Computed values

MoPt intermetallic in P4/mmm, No. 123 | HISS | computed band gap: 0.00 eV
ScTiInAl intermetallic in I4/mmm, No. 139 | hybrid DFT (HSE06) | computed band gap: 0.00 eV
Ga in R-3m, at 2 GPa | DFT-PBEsol | computed band gap: 0.00 eV; vs expt.: Ga (phase not stated) at ambient pressure: band gap 0 eV (a metal, no gap)
PdSi2 in I4/mcm | PBEsol+DMFT | computed band gap: 0.00 eV
Bi₂Ba₂O₂S₃ in C2/m, No. 12, -1.5% biaxial strain in the (100) plane | r2SCAN0 | computed band gap: 3.15 eV
Lu3InS in Pm-3m | DFT-PBEsol | computed band gap: 0.00 eV
MoAl₃Cu₂ intermetallic in P4/mmm, No. 123 | hybrid DFT (HSE06) | computed band gap: 0.00 eV
V5Ge in Cmmm, at 15 GPa | hybrid DFT (HSE06) | computed band gap: 0.00 eV
Mg₃NAs in Pm3̄m, No. 221, on the lattice of Mg3NSb | hybrid DFT (HSE06) | computed band gap: 1.65 eV
NaAgSe (sodium silver selenide) in Cmme, No. 67, on the lattice of NaAgS | DD-RSH-CAM | computed band gap: 3.53 eV
Ta₃CuAl₂ intermetallic in Pm, No. 6 | HSE12+SOC | computed band gap: 0.00 eV
indium monoselenide in C2/m, No. 12 | optB88-vdW | computed band gap: 0.23 eV; vs expt.: InSe (R3m): band gap 1.26 eV (300 K, Photoluminescence)